| formula | symmetry | system | theory | remark | result | experiment |
|---|---|---|---|---|---|---|
| AgCrSeTe | R3m | at 8 GPa | DFT-PBEsol | - | mass per unit volume 7.351 g cm⁻³; mean nearest-neighbor separation 2.450 angstrom; distance from silver to the closest atom in its first coordination shell 2.568 angstrom; relative volume change -21.03 % | - |
| LaBiIn₂O₆ | P-3m1 | - | DFT-PBEsol | - | mass per unit volume 7.296 g cm⁻³; mean nearest-neighbor separation 2.170 angstrom; a-axis length 3.773 angstrom; unit-cell parameter c 12.44 angstrom; ⟨d⟩ from the La site to its 6 NNs 2.403 angstrom | - |
| LiAgGa₂Si₂ | P-3m1 | at 1.5 GPa | DFT-PBE | - | mass per unit volume 4.969 g cm⁻³; maximum first-shell bond length around gallium 2.745 angstrom; relative volume change -3.304 % | - |
| Co₃Cu | Pmmm | - | DFT-PBEsol | - | mass per unit volume 9.394 g cm⁻³; mean nearest-neighbor separation 2.420 angstrom; a-axis length 2.455 angstrom; b-axis lattice constant 3.519 angstrom; unit-cell parameter c 4.919 angstrom; ⟨d⟩ from the Cu site to its 12 NNs 2.480 angstrom | - |
| ScPbAsBr₂ | P-6m2 | - | r2SCAN+rVV10 | - | mass per unit volume 4.233 g cm⁻³; mean nearest-neighbor separation 2.863 angstrom; a-axis length 4.348 angstrom; unit-cell parameter c 11.66 angstrom; ⟨d⟩ from the As site to its 3 NNs 2.511 angstrom | - |
| Pb₂NbTiO₆ | P4mm | - | DFT-PBE | doubtful | mass per unit volume 8.255 g cm⁻³; mean nearest-neighbor separation 2.147 angstrom | - |
| Pt₃S₄ | Fd-3m | - | DFT-PBEsol | - | mass per unit volume 9.655 g cm⁻³; mean nearest-neighbor separation 2.340 angstrom; a-axis length 9.938 angstrom; mean first-shell distance ⟨R⟩ for the Pt site 2.374 angstrom | - |
| ReSSe | R3m | - | PBE+D3(BJ) | - | mass per unit volume 9.205 g cm⁻³; mean nearest-neighbor separation 2.437 angstrom; a-axis length 3.133 angstrom; unit-cell parameter c 18.92 angstrom; ⟨d⟩ from the Re site to its 6 NNs 2.474 angstrom | - |
| RuRhBr₆ | P-31m | - | PBE+D3(BJ) | - | mass per unit volume 5.313 g cm⁻³; mean nearest-neighbor separation 2.500 angstrom; a-axis length 6.390 angstrom; unit-cell parameter c 6.040 angstrom; ⟨d⟩ from the Rh site to its 6 NNs 2.499 angstrom | - |
| Bi3Te2Se | P-3m1 | - | PBE+D3(BJ) | - | mass per unit volume 8.279 g cm⁻³; mean nearest-neighbor separation 3.035 angstrom; a-axis length 4.357 angstrom; unit-cell parameter c 23.45 angstrom; ⟨d⟩ from the Se site to its 3 NNs 2.896 angstrom | - |
| LiAlTe2 | I-42d | - | DFT (r2SCAN) | - | mass per unit volume 3.986 g cm⁻³; mean nearest-neighbor separation 2.664 angstrom; a-axis length 6.380 angstrom; unit-cell parameter c 11.84 angstrom; ⟨d⟩ from the Al site to its 4 NNs 2.628 angstrom | a = 6.351, c = 11.691 Å |
| AgCdN | P-6m2 | - | DFT-PBEsol | - | mass per unit volume 7.343 g cm⁻³; mean nearest-neighbor separation 2.124 angstrom; a-axis length 3.836 angstrom; unit-cell parameter c 4.158 angstrom; ⟨d⟩ from the Cd site to its 3 NNs 2.215 angstrom | - |
| LaYO₂F₂ | R3m | - | DFT-PBEsol | - | mass per unit volume 5.797 g cm⁻³; mean nearest-neighbor separation 2.332 angstrom; a-axis length 3.905 angstrom; unit-cell parameter c 19.38 angstrom; ⟨d⟩ from the La site to its 8 NNs 2.453 angstrom | - |
| ScInN₂ | R-3m | - | DFT (LDA) | - | mass per unit volume 6.724 g cm⁻³; mean nearest-neighbor separation 2.246 angstrom; a-axis length 3.227 angstrom; unit-cell parameter c 15.43 angstrom; ⟨d⟩ from the In site to its 6 NNs 2.302 angstrom | - |
| BiF₃ | P6₃/mmc | - | DFT-PBEsol | - | mass per unit volume 8.636 g cm⁻³; a-axis length 4.067 angstrom; unit-cell parameter c 7.142 angstrom | BiF3 (cubic D03 type, Fm-3m): density = 8.73 g/cm³ |
| InGaTe₂ | R3m | - | PBE+D3(BJ) | - | mass per unit volume 5.625 g cm⁻³; mean nearest-neighbor separation 2.697 angstrom; a-axis length 4.196 angstrom; unit-cell parameter c 25.54 angstrom; ⟨d⟩ from the Te site to its 3 NNs 2.775 angstrom | - |
| NbSiC2 | P63mc | - | DFT-PBE | - | mass per unit volume 4.847 g cm⁻³; mean nearest-neighbor separation 1.967 angstrom; a-axis length 3.207 angstrom; unit-cell parameter c 11.15 angstrom; ⟨d⟩ from the Nb site to its 4 NNs 2.089 angstrom | - |
| Ir₂N | Fm-3m | - | DFT-PBEsol | - | mass per unit volume 17.66 g cm⁻³; mean nearest-neighbor separation 2.300 angstrom; a-axis length 5.311 angstrom; ⟨d⟩ from the N site to its 8 NNs 2.300 angstrom | - |
| L12 Pt₃Ga | - | - | DFT-PBEsol | - | mass per unit volume 18.49 g cm⁻³; mean nearest-neighbor separation 2.750 angstrom; a-axis length 3.889 angstrom; ⟨d⟩ from the Ga site to its 12 NNs 2.750 angstrom | a = 3.892 Å (γ', AuCu3 type) |
| ScBiO₂S | I4mm | - | DFT-PBE | - | mass per unit volume 6.531 g cm⁻³; mean nearest-neighbor separation 2.353 angstrom; a-axis length 3.720 angstrom; unit-cell parameter c 11.68 angstrom; ⟨d⟩ from the S site to its 22 NNs 3.457 angstrom | - |
| rock-salt NbC | Fm-3m | - | DFT-PBEsol | - | mass per unit volume 7.937 g cm⁻³; mean nearest-neighbor separation 2.222 angstrom; a-axis length 4.445 angstrom; ⟨d⟩ from the Nb site to its 6 NNs 2.222 angstrom | density = 7.8 g/cm³ (298 K), a = 4.471 Å (before irradiation) |
| Ca₂STe | P-6m2 | - | DFT (LDA) | - | mass per unit volume 3.101 g cm⁻³; mean nearest-neighbor separation 2.900 angstrom; a-axis length 5.023 angstrom; unit-cell parameter c 5.877 angstrom; ⟨d⟩ from the Ca site to its 4 NNs 2.910 angstrom | - |
| MgCd₂TeO₆ | Fm-3m | - | DFT (r2SCAN) | - | mass per unit volume 6.728 g cm⁻³; mean nearest-neighbor separation 2.071 angstrom; a-axis length 7.757 angstrom; ⟨d⟩ from the Cd site to its 12 NNs 2.743 angstrom | - |
| pyrite-type OsS₂ | Pa-3 | - | DFT-PBE | - | mass per unit volume 9.307 g cm⁻³; mean nearest-neighbor separation 2.308 angstrom; a-axis length 5.662 angstrom; ⟨d⟩ from the Os site to its 6 NNs 2.364 angstrom | density = 9.47 g/cm³ (cubic), a = 5.619 Å (pyrite) |
| LaFeSe₃ | R3m | - | DFT-PBE | - | mass per unit volume 5.974 g cm⁻³; mean nearest-neighbor separation 2.523 angstrom; a-axis length 6.772 angstrom; unit-cell parameter c 9.063 angstrom; ⟨d⟩ from the Se site to its 2 NNs 2.484 angstrom | - |
| cubic perovskite KZnF₃ | Pm-3m | -0.8% uniaxial strain along [001] | DFT-PBE | - | mass per unit volume 3.825 g cm⁻³; mean nearest-neighbor separation 2.228 angstrom; distance from fluorine to the closest atom in its first coordination shell 2.047 angstrom; maximum first-shell bond length around fluorine 2.069 angstrom; average lateral strain 0.237 % | unstrained KZnF3 (cubic perovskite, Pm-3m): density = 4.024 g/cm³ (295 K, X-ray density) |
| A15-type V₃Ge | - | -4.5% biaxial strain in the (001) plane | DFT (r2SCAN) | - | mass per unit volume 7.412 g cm⁻³; mean nearest-neighbor separation 2.333 angstrom; distance from germanium to the closest atom in its first coordination shell 2.555 angstrom; maximum first-shell bond length around germanium 2.691 angstrom; strain along the (001) plane normal 4.032 % | - |
| half-Heusler TiNiSi | - | -3.6% biaxial strain in the (110) plane | DFT-PBE | - | mass per unit volume 5.428 g cm⁻³; mean nearest-neighbor separation 2.337 angstrom; distance from nickel to the closest atom in its first coordination shell 2.334 angstrom; maximum first-shell bond length around nickel 2.417 angstrom; strain along the (110) plane normal 2.333 % | - |
| Ba₂SnPbO₆ | Fm-3m | -1% biaxial strain in the (001) plane | DFT-PBE | - | mass per unit volume 7.571 g cm⁻³; mean nearest-neighbor separation 2.263 angstrom; distance from barium to the closest atom in its first coordination shell 2.985 angstrom; maximum first-shell bond length around barium 3.009 angstrom; strain along the (001) plane normal 0.574 % | - |
| CsLiCdF₄ | P4/mmm | - | DFT-PBE | - | mass per unit volume 3.712 g cm⁻³; mean nearest-neighbor separation 2.385 angstrom; a-axis length 4.402 angstrom; unit-cell parameter c 7.576 angstrom; ⟨d⟩ from the Cd site to its 6 NNs 2.200 angstrom | - |
| NiO | P4/nmm | - | rev-vdW-DF2 | - | mass per unit volume 5.961 g cm⁻³; mean nearest-neighbor separation 1.901 angstrom; a-axis length 3.716 angstrom; unit-cell parameter c 3.014 angstrom; ⟨d⟩ from the Ni site to its 4 NNs 1.901 angstrom | NiO (bunsenite, Fm-3m): density = 6.7 g/cm³ |
| Lu₂ScAlO₆ | R-3 | R-3 order with 36% unlike pairs | DFT-PBEsol | - | mass per unit volume 7.338 g cm⁻³; mean nearest-neighbor separation 1.994 angstrom; a-axis length 5.483 angstrom; unit-cell parameter c 27.01 angstrom | - |